First-principles data

PBE gives zinc silicon nitride [P3m1, No. 156] ((11-20) plane strained biaxially by +3%) (remark: without LO-TO splitting) an ω_max(Γ) of 942 1/cm. PBE gives Pd3NiGe2Si2 [Pm] (+0.75% uniaxial strain along [100]) an electronic density of states near the Fermi level (within about 0.2 eV) of 0.320 states/eV per atom, a strain energy of 0.424 meV/atom and a uniaxial tensile stress (negative in compression) of 1.060 GPa. PBEsol+D3(BJ) gives Ga2In2As3Sb [Pm, No. 6] ((001) plane strained biaxially by +3%) an atomic volume of 27.0 Å³/atom. PBEsol predicts that C14 Zn2Ti [P63/mmc, No. 194] ((0001) plane strained biaxially by +1.5%) has a lattice parameter along the a axis of 5.057 Å, a lattice parameter c of 7.945 Å, a calculated density of 6.744 g/cm3, an average nearest-neighbor distance of 2.597 Å, a distance from titanium to the closest atom in its first coordination shell of 2.886 Å and a maximum first-shell Ti–neighbour separation r_max of 3.109 Å. Experimentally, unstrained Zn2Ti (MgZn2 type (C14), P63/mmc) has a = 5.064, c = 8.21 Å (X-ray diffraction). PBE gives Sn4CuAg11 [Pmm2, No. 25] ((001) plane strained biaxially by -1.2%) a maximum first-shell Sn–neighbour separation r_max of 3.113 Å and a lattice strain perpendicular to the (001) planes of 1.301 %. PBE predicts that HfTaSi2 [Cmmm] has a lattice parameter along the a axis of 3.715 Å, a unit-cell parameter b of 4.730 Å, a lattice parameter c of 7.601 Å, a calculated density of 10.33 g/cm3 and an average nearest-neighbor distance of 2.639 Å. TPSS gives manganese monoxide [R-3m, No. 166] ((0001) plane strained biaxially by -3%) a largest single-site spin moment (m_max) of 4.304 Bohr magnetons. In the lab, unstrained MnO (NaCl type, rhombohedrally distorted, R-3m) shows an ordered moment of 4.7 μB (for Mn). r2SCAN predicts that diamond cubic Si [Fd-3m] has a bulk modulus B of 97 GPa. In experiments on Si (Fd-3m), the bulk modulus is 98 GPa (isothermal). PBE gives InSc3N4 [C2/m, No. 12] ((001) plane strained biaxially by +0.75%) a harmonic average of the effective mass of holes over crystal directions of 0.577 m₀, a strain energy of 1.438 meV/atom and a half-trace of the in-plane stress tensor (compression negative) of 2.732 GPa. HSE06@PBE gives MgI2O6 [P3, No. 143] ((0001)-plane biaxial strain: +1.6%, cell clamped out of plane) a calculated band-gap energy of 4.70 eV. PBE predicts that Mn2STe [Pm, No. 6] (-0.75% uniaxial deformation along [100]) has a net magnetic moment μ of 0.00 μB/atom. PBE0 gives willemite-II silicon nitride a calculated band-gap energy of 6.28 eV. In experiments on Si3N4 (amorphous), the band gap is 5.0 eV (stoichiometric). PET-OMat-S+D3(BJ) (machine-learned potential) predicts that MoWS2Se2 [P3m1, No. 156] ((0001) plane strained biaxially by +1%) has a lowest zone-centre optic mode frequency (negative when imaginary) of 15.62 1/cm. SCAN gives NiCo2RuSi8 [P2/m, No. 10] ((001) plane strained biaxially by -1%) an electronic density of states near the Fermi level (within about 0.4 eV) of 0.313 states/eV per atom. PBE predicts that zinc silicate [I4/mmm, No. 139] has an effective mass of electrons of 0.28 m₀. PBE predicts that Al3BAs4 [P-43m, No. 215] (remark: doubtful) has an ε∞ (isotropic average) of 10.96. rev-vdW-DF2 gives ReMo2TiTe8 [P-6m2, No. 187] a lattice parameter along the a axis of 3.619 Å, a lattice parameter c of 27.64 Å, a calculated density of 7.666 g/cm3, an average nearest-neighbor distance of 2.743 Å, a distance from molybdenum to the closest atom in its first coordination shell of 2.747 Å and a maximum first-shell Mo–neighbour separation r_max of 2.757 Å. PET-OMat-S (machine-learned potential) gives ferric phosphate-II ((001) plane strained biaxially by +1%) a strain energy of 1.888 meV/atom and a half-trace of the in-plane stress tensor (compression negative) of 2.640 GPa. rigid-ion Morse (force field) predicts that Mg2TiSiO6 [Cm] (remark: without LO-TO splitting) has an ω_max(Γ) of 881 1/cm. non-SCC DFTB (tight binding) predicts that SiC [P63/mmc] (-1% uniaxial strain along [11-20]) has an atomic volume of 11.5 Å³/atom. Experiment gives unstrained SiC (R3m) a volume of 10.33 Å³/atom (diffraction). PBE gives orthorhombic nickel germanide [Pnma, No. 62] a ΔHf of -0.31 eV atom⁻¹. PBEsol predicts that GeTi3O8 [P2/m, No. 10] has a mean distance d_avg of the 6 nearest atoms from the Ti site of 1.955 Å. PBEsol predicts that TiScO3 [R-3c, No. 167] has a net magnetic moment μ of 0.19 μB/atom. PBEsol gives MnFeNi2 [Pmm2] (-3.6% uniaxial strain along [100]) (remark: doubtful) a maximum first-shell Fe–neighbour separation r_max of 2.506 Å and a strain averaged over the two transverse directions of 0.824 %. HSE06@PBE gives PbZrCa2O6 [P4/mmm, No. 123] a calculated direct gap Eg,dir of 4.269 eV. r2SCAN gives In2Ga [P-3m1, No. 164] an electronic density of states near the Fermi level (within about 0.2 eV) of 0.363 states/eV per atom and an average Fermi velocity of 13.91 10⁵ m/s. PBE predicts that Co3Mo3Ta2 [Amm2, No. 38] has an electronic density of states near the Fermi level (within about 0.2 eV) of 1.265 states/eV per atom. PBEsol gives monoclinic zirconium dioxide ((001) plane strained biaxially by +3%) a lattice parameter along the a axis of 5.282 Å, a unit-cell parameter b of 5.369 Å, a lattice parameter c of 5.182 Å, a calculated density of 5.671 g/cm3, an average nearest-neighbor distance of 2.123 Å and a distance from zirconium to the closest atom in its first coordination shell of 2.094 Å. Experiment gives ZrO2 (P21/c) a = 5.148, b = 5.203, c = 5.316 Å (on the paper's own axes). Experiment gives unstrained ZrO2 (monoclinic, P21/c) a density of 5.89 g/cm³ (298 K). WC gives HgMg2SeTe2 [P3m1, No. 156] (remark: without LO-TO splitting) an ω_max(Γ) of 273 1/cm. PET-OMat-S+D3(BJ) (machine-learned potential) gives Mo3WS8 [P-6m2, No. 187] a bulk modulus B of 59 GPa. PBE predicts that hafnium germanate [Cmmm, No. 65] has a ΔHf of -2.52 eV atom⁻¹. LDA gives Al3AsSb2 [P3m1, No. 156] ((11-20) plane strained biaxially by +3%) an atomic volume of 27.5 Å³/atom.